Computed values

Bi<sub>2</sub>Pd<sub>3</sub>Sr<sub>2</sub> (C2/m, no. 12) / r2SCAN+rVV10 / bulk elastic modulus 67 GPa
SrPt3Sb2 (C2/m), 121Sb Mössbauer spectrum / r2SCAN / ⟨δ⟩ relative to InSb 1.24 mm/s
Zn<sub>2</sub>La<sub>2</sub>I (R-3m, no. 166) / r2SCAN+rVV10 / 5d-projected electron count per La site in the occupied bands 2.6 / centroid of the occupied La 5d PDOS (E<sub>F</sub> = 0) -1.92 eV / 4f-projected electron count per La site in the occupied bands 0.2 / centroid of the occupied La 4f PDOS (E<sub>F</sub> = 0) -1.48 eV / 3d-projected electron count per Zn site in the occupied bands 9.9 / centroid of the occupied Zn 3d PDOS (E<sub>F</sub> = 0) -7.18 eV
NiWB (Pnma, no. 62) / r2SCAN / second-order elastic constant C<sub>11</sub> 518 GPa / second-order elastic constant C<sub>12</sub> 270 GPa / second-order elastic constant C<sub>13</sub> 205 GPa / second-order elastic constant C<sub>22</sub> 507 GPa / second-order elastic constant C<sub>23</sub> 239 GPa / second-order elastic constant C<sub>33</sub> 568 GPa
C<sub>4</sub>H<sub>14</sub>Cl<sub>4</sub>HgN<sub>2</sub> (P2<sub>1</sub>/c, no. 14) / r2SCAN+rVV10 / volume per atom 11 Å³/atom; vs experiment: volume 10.93 Å³/atom (293 K, diffraction)
Cu4OF5 (Pmn21) / r2SCAN / magnetization 0.30 T / electron spin polarisation at ε<sub>F</sub> -100 %
SrAlO<sub>4</sub>B (Pccn, no. 56) / r2SCAN shifted to the HSE06 gap / static refractive index n(0) 1.62 / ε<sub>∞</sub> 2.62 / index of refraction at 589 nm 1.63 / long-wavelength refractive-index anisotropy 0.016 / Δn(589 nm) 0.017 / Abbe number V<sub>d</sub> 65
Zn<sub>4</sub>Y<sub>2</sub>LaSi<sub>4</sub> (Immm, no. 71) / r2SCAN / nearest-neighbour bond length d(Zn–Si) 2.33 Å / nearest-neighbour bond length d(Y–Si) 3.14 Å / nearest-neighbour bond length d(La–Zn) 3.15 Å
IrRhScY (F-43m, no. 216) / r2SCAN / optical dielectric constant (real part, 633 nm) -8.5 / imaginary permittivity ε″ at 633 nm 11
Pd<sub>2</sub>AgRb<sub>3</sub>F<sub>9</sub> (P-3m1, no. 164) / r2SCAN / V<sub>zz</sub>(Ag) -0.38 ×10²¹ V/m² / EFG asymmetry parameter η at the Ag site 0.00
GaAu<sub>5</sub> (P2<sub>1</sub>/m, no. 11) / r2SCAN / Fermi-level DOS including spin-orbit effects 0.26 per eV per atom
RuTi<sub>4</sub>Zr (C2/m, no. 12) / r2SCAN / V<sub>zz</sub>(Zr) 5.75 ×10²¹ V/m² / EFG asymmetry parameter η at the Zr site 0.40 / absolute value of the nuclear quadrupole coupling constant of zirconium 24.5 MHz / highest NQR transition frequency for Zr 7.13 MHz / V<sub>zz</sub>(Ru) 4.89 ×10²¹ V/m² / EFG asymmetry parameter η at the Ru site 0.89